Simulation summary

HSE06 hybrid DFT gives SnSi2Ge3 (space group I-4m2) a calculated smallest direct gap of 0.782 eV.
r2SCAN meta-GGA predicts that BaSr2Hf3O9 (space group #164) has a volume of 14.0 Å³ per atom.
DFT (PBE) predicts that Ni5Al3 (space group Cmmm) (-2% biaxial strain in the (001) plane) (remark: doubtful: the k-mesh, or the interpolation on it, may be too coarse) has a density of states within about 0.2 eV of the Fermi level of 0.484 states/eV per atom.
DFT (PBEsol) predicts that ordered CaHf0.5Zr0.5O3 (space group #123) has a volume of 13.6 Å³ per atom.
PET-OMAD-S (machine-learned potential) gives Cs5NaSe3 (space group #189) a shear modulus (Hill average) of 2.76 GPa, a Young's modulus (Hill average) of 7.64 GPa, an elastic constant C11 of 26.47 GPa, an elastic constant C12 of 21.59 GPa, an elastic constant C13 of 1.01 GPa and an elastic constant C33 of 13.43 GPa.
DFT (PBE) predicts that MgCdAl4O8 (space group F-43m) (+3% biaxial strain in the (001) plane, other dimensions held) has an energy relative to the unstrained cell of 20.09 meV/atom and a mean in-plane stress, positive in tension of 10.10 GPa.
r2SCAN meta-GGA predicts that NbSnS2 (space group #194) (at 3 GPa) has a volume of 20.3 Å³ per atom. In experiments on NbSnS2 (P63/mmc) at ambient pressure, the volume is 20.78 Å³/atom (diffraction).
DFT (PBEsol) predicts that ScGa2AlS6 (space group #146) has a density of 3.639 g/cm³, a mean distance to the nearest neighbour of 2.393 Å, a lattice constant a of 6.189 Å, a lattice constant c of 16.66 Å and a mean distance from the S site to its 4 nearest neighbours of 2.475 Å.
PET-OMAD-S+D3(BJ) (machine-learned potential) gives Sb4S3Se3 (space group Pm) (+2.4% biaxial strain in the (001) plane) an energy relative to the unstrained cell of 7.721 meV/atom and a mean in-plane stress, positive in tension of 2.109 GPa.
DFT (PBE) predicts that ordered InGa0.5Al0.5O3 (space group #187) ((0001) biaxial strain, ε = +2%) has an energy relative to the unstrained cell of 7.969 meV/atom and a mean in-plane stress, positive in tension of 5.266 GPa.
DFT (PBEsol) gives Sr2Tl2NP (space group #47) (at 1 GPa) a density of states within about 0.2 eV of the Fermi level of 0.498 states/eV per atom.
DFT (PBEsol) predicts that ordered Si0.5Ge0.5 (space group #156) (under uniaxial strain of +1.2% in the [11-20] direction) has an energy relative to the unstrained cell of 1.377 meV/atom and a uniaxial stress, positive in tension of 1.709 GPa.